DFT results

[PET-OMAD-S (machine-learned potential)] MgPtCuIn in F-43m: Hill-averaged shear modulus GH = 26.19 GPa, Hill-averaged Young's modulus = 72.99 GPa, c11 = 120.2 GPa, c12 = 111.4 GPa, c44 = 67.55 GPa, ν (Hill average) = 0.394
[N12] CsRbKAt3 in C2/m: average volume per atom = 55.7 Å³/atom
[HSE] La2InCuSi2 in P-6m2: K0 = 76 GPa
[r²SCAN] BaPtPb3 in I4mm: ρ_calc = 10.54 g/cm3, mean distance to the closest neighbouring atom = 2.940 Å, length of lattice vector a = 5.094 Å, c lattice constant = 11.58 Å, mean radius of the first coordination shell around the lead site = 3.042 Å
[HSE] SrMgPO4F in C2/c (remark: without LO-TO splitting): highest-frequency Γ mode without LO–TO splitting = 1066 cm^-1
[SevenNet-0+D3(BJ) (machine-learned potential)] HfH2SeS in C2/m: elastic Debye temperature θD = 246.8 K
[MACE-MPA-0 (machine-learned potential)] Zn2Si in P-3m1 (remark: doubtful: it relaxed to a cell whose proportions differ from the given one's by over 8%): average volume per atom = 15.1 Å³/atom
[SevenNet-0 (machine-learned potential)] PdNiAuIn in Pmmm, biaxial ε∥ = -2%, (001) plane (remark: doubtful: it relaxed to a cell whose proportions differ from the given one's by over 8%): E_strain = 6.271 meV per atom, mean in-plane stress σ∥ (positive = tensile) = -3.338 GPa
[HSE] VIr3 in Pm-3m: E_form = -0.59 eV/atom
[SevenNet-0 (machine-learned potential)] cubic spinel MgV2O4 (remark: not the ground state): average volume per atom = 11.2 Å³/atom; vs measured: volume = 10.66 Å³/atom (diffraction)
[AK13] HgSb2F8 in C2/m (remark: doubtful): hole conductivity effective mass (directional harmonic mean) = 2.107 mₑ
[SG4] double perovskite strontium aluminum tantalate in Fm-3m (remark: without LO-TO splitting): highest-frequency Γ mode without LO–TO splitting = 856 cm^-1
[LDA] PdAuIn2 in Fm-3m: E_form = -0.32 eV/atom
[HSE12] Pt2Pd2Mg in Immm, keeping the Pt2Pd2Zn lattice: computed band gap Eg = 0.00 eV
[MS0] Ti3MoRu2 in Cmmm (remark: doubtful: it includes the strain energy of another functional's geometry): E_form = -0.60 eV/atom
[GGA-PBEsol] ordered Mg0.25Cd0.5Zn0.25Te in Cm (remark: doubtful): mean electronic dielectric constant ε∞ = 7.830, orientationally averaged refractive index in the long-wavelength limit = 2.798